* zinc-blende InAs (space group F-43m), +2.4% biaxial strain in the (111) plane, other dimensions held: PBEsol+D3(BJ) (remark: without LO-TO splitting) highest zone-center phonon frequency 212 cm-1; vs measured: unstrained InAs (F-43m): highest zone-centre phonon = 215 cm⁻¹ (polycrystal, far-infrared reflectivity)
* 2H delafossite copper gallium oxide: PBEsol (remark: without LO-TO splitting) highest zone-center phonon frequency 749 cm-1; vs measured: CuGaO2 (rhombohedral delafossite, R-3m): highest zone-centre phonon = 729 cm⁻¹ (Raman spectroscopy)
* rhombohedral CdZnSeTe (space group R3m), +2.4% biaxial (10-10) strain at constant perpendicular cell length: Stillinger-Weber (force field) (remark: without LO-TO splitting) highest zone-center phonon frequency 289 cm-1
* rhombohedral Fe2CoNi2 (space group R-3m): MACE-MPA-0 (machine-learned potential) (remark: without LO-TO splitting) highest zone-center phonon frequency 256 cm-1
* La2ScAlO6 (space group Fm-3m): MACE-MPA-0 (machine-learned potential) (remark: without LO-TO splitting) highest zone-center phonon frequency 768 cm-1
* ZrRu3C (space group Pm-3m), at 4 GPa: PBE (remark: without LO-TO splitting) highest zone-center phonon frequency 549 cm-1
* stannite Ag2ZnGeS4: SevenNet-0 (machine-learned potential) (remark: without LO-TO splitting) highest zone-center phonon frequency 326 cm-1
* tetragonal CaCdF4 (space group P4/nmm): PET-MAD-S 1.6+D3(BJ) (machine-learned potential) (remark: without LO-TO splitting) highest zone-center phonon frequency 481 cm-1